DFT results

DFT (r2SCAN) run on Rb2NaAgTi2O6 (C2), applied [001]–[010] shear of +2.25% finished: total energy per atom referenced to zero strain = 0.537 meV per atom, τ = 0.553 GPa
DFT (PBEsol) run on Au3Ag5 (Pm), +1% uniaxial strain along [100] finished: atomic volume = 17 Å³ per atom
DFT (PBEsol) run on CoAg (Cmmm) finished: cell parameter a = 2.792 Å, b-axis lattice constant = 4.408 Å, c lattice constant = 4.505 Å, D_calc = 9.990 g/cm^3, mean nearest-neighbour (NN) spacing = 2.609 Å
PBEsol0 run on HgZn2SeTe2 (P3m1), -2.4% biaxial strain in the (0001) plane finished: computed lowest direct bandgap = 0.557 eV
DFT (PBE) run on AgTlI2 (P4/mmm) finished: E_form = -0.3 eV atom⁻¹
PET-MAD-S 1.6+D3(BJ) (machine-learned potential) run on WSSe (P-6m2), biaxial ε∥ = -1.6%, (0001) plane finished: atomic volume = 19 Å³ per atom
DFT (PBEsol) run on Ti3VO8 (Cm), -3% biaxial strain in the (001) plane finished: largest atomic spin magnetic moment = 0.584 μ_B, total energy per atom referenced to zero strain = 22.51 meV per atom, average in-plane normal stress (+ tensile, − compressive) = -9.853 GPa
DFT (PBE) run on ordered W0.75Mo0.25O3 (P4) finished: lowest Γ-point phonon frequency excluding acoustic modes (imaginary reported as negative) = -225.9 cm⁻¹
DFT (PBEsol) run on forsterite (dimagnesium silicate) finished: cell parameter a = 10.19 Å, b-axis lattice constant = 5.980 Å, c lattice constant = 4.763 Å, D_calc = 3.219 g/cm^3, mean nearest-neighbour (NN) spacing = 1.763 Å, minimum first-shell distance around Mg = 2.044 Å [lab value: a = 10.207, b = 5.98, c = 4.756 Å (298 K, diffraction, on the paper's own axes), density 3.21 g/cm³ (orthorhombic, 298 K)]
DFT (r2SCAN) run on NaLiCoO2 (P21/c) finished: net magnetic moment μ = 0.0 μB per atom
PET-OMat-S (machine-learned potential) run on GaBAsSb (R3m) finished: lowest Γ-point phonon frequency excluding acoustic modes (imaginary reported as negative) = 66.43 cm⁻¹
DFT (r2SCAN) run on MnPd (R-3m) (remark: not the ground state) finished: mean density of states in a window of roughly ±0.2 eV centred on EF = 0.620 states/eV per atom, Fermi velocity averaged over the Fermi surface = 5.696 10⁵ m/s, spin polarization near the Fermi level = -54.12 %, largest atomic spin magnetic moment = 4.048 μ_B [lab value: MnPd (CuAuI type, P4/mmm): ordered moment 4.4 μB (for Mn, 298 K, neutron diffraction)]
DFT (PBEsol) run on Mg2CrMoO8 (Amm2), uniaxial strain ε = -1.5% along [100] finished: cell parameter a = 6.266 Å, b-axis lattice constant = 5.634 Å, c lattice constant = 8.479 Å, D_calc = 3.600 g/cm^3, mean nearest-neighbour (NN) spacing = 1.754 Å, minimum first-shell distance around O = 1.615 Å
SevenNet-0 (machine-learned potential) run on Hf2Zr4CS5 (P3m1) (remark: doubtful: it relaxed to a cell whose proportions differ from the given one's by over 8%) finished: E_form = -1.4 eV atom⁻¹
MACE-MPA-0+D3(BJ) (machine-learned potential) run on ordered In0.75Ga0.25P (P-43m), uniaxial strain ε = -3% along [110] finished: lowest Γ-point phonon frequency excluding acoustic modes (imaginary reported as negative) = 62.50 cm⁻¹
WC run on Li2CrSe2 (P-4m2) finished: mean density of states in a window of roughly ±0.2 eV centred on EF = 0.413 states/eV per atom, spin polarization near the Fermi level = 100 %, largest atomic spin magnetic moment = 3.426 μ_B